First-principles data

compound & space group & experiment & functional & volume [Å³ per atom] \\
\hline
triclinic Ca$_4$MnN$_4$ & P-1, triclinic & - & r2SCAN meta-GGA & 14.9 \\
triclinic La$_4$Zr$_3$O$_{12}$ & P-1, triclinic & - & r2SCAN meta-GGA & 14.8 \\
trigonal Cs$_3$TlMn$_2$Br$_9$ & P-3m1, trigonal & - & r2SCAN+U+rVV10 & 33.2 \\
hexagonal PdCu$_6$Ge & P-6m2, hexagonal & - & r2SCAN meta-GGA & 12.3 \\
KLi2UCl6 & C2/c & - & r2SCAN+U & 31.1 \\
C14H14O4 & P21 & - & r2SCAN+rVV10 & 8.6 \\
Y12Ni5Sn & Immm & - & r2SCAN meta-GGA & 24.9 \\
monoclinic FeCo$_6$Pt & C2/m, monoclinic & - & r2SCAN meta-GGA & 11.6 \\
NbCuP2 & Pnma & - & r2SCAN meta-GGA & 14.5 \\
triclinic CaV$_2$O$_4$ & P1, triclinic & CaV2O4 (Pnma): volume 10.54 Å³/atom (diffraction) & r2SCAN+U & 12.1 \\
orthorhombic NaLi$_2$I$_2$Br & Cmc2$_1$, orthorhombic & - & r2SCAN+rVV10 & 32.6 \\
hexagonal Mn$_4$SbAs$_3$ & P-6m2, hexagonal & - & r2SCAN meta-GGA & 18.5 \\